Calculated properties

Task: estimate the DFT-r2SCAN result for a (10-10)-oriented surface of hexagonal chromium disilicide (top layer Cr, then 2 Si, from the bulk band edges).
Answer: IP 3.80 eV

Task: estimate the DFT-HSE06 result for a (1 0 0)-oriented surface of PtN2 (platinum pernitride) (Pa-3) (top layer N, then Pt, from the bulk band edges).
Answer: IP 5.97 eV

Task: estimate the DFT-r2SCAN result for the (001) surface of anatase TiO2 (I41/amd) (ending in O over Ti, from the bulk band edges).
Answer: IP 7.20 eV
In experiments on it, the ionisation energy is 7.99 eV ((001) face, photoelectron spectroscopy).

Q: What does DFT-HSE06 give for a (0 1 0)-oriented surface of Bi4Ta2O11 (P-1) (top layer BiO, then O, from the bulk band edges)?
A: The IP is 6.20 eV.

Q: What does DFT-r2SCAN give for a (1 1 0)-oriented surface of CuNbF6 (Fm-3m) (top layer 2 F, then CuNbF2, from the bulk band edges)?
A: The IP is 5.11 eV.

Task: estimate the DFT-HSE06 result for a (0 1 1)-oriented surface of wolframite-type magnesium tungstate (top layer O, then Mg, from the bulk band edges).
Answer: IP 7.39 eV

Q: What does r2SCAN+U give for a (0 0 1)-oriented surface of perovskite yttrium chromite (top layer O, then 2 O and Y, from the bulk band edges)?
A: The IP is 4.87 eV.

Q: What does DFT-HSE06 give for a (10-10)-oriented surface of CoSc7I12 (R-3) (top layer I, then I, I (out of ScI), Sc (out of ScI), I, Sc, I, I, Sc and CoSc, from the bulk band edges)?
A: The IP is 4.62 eV.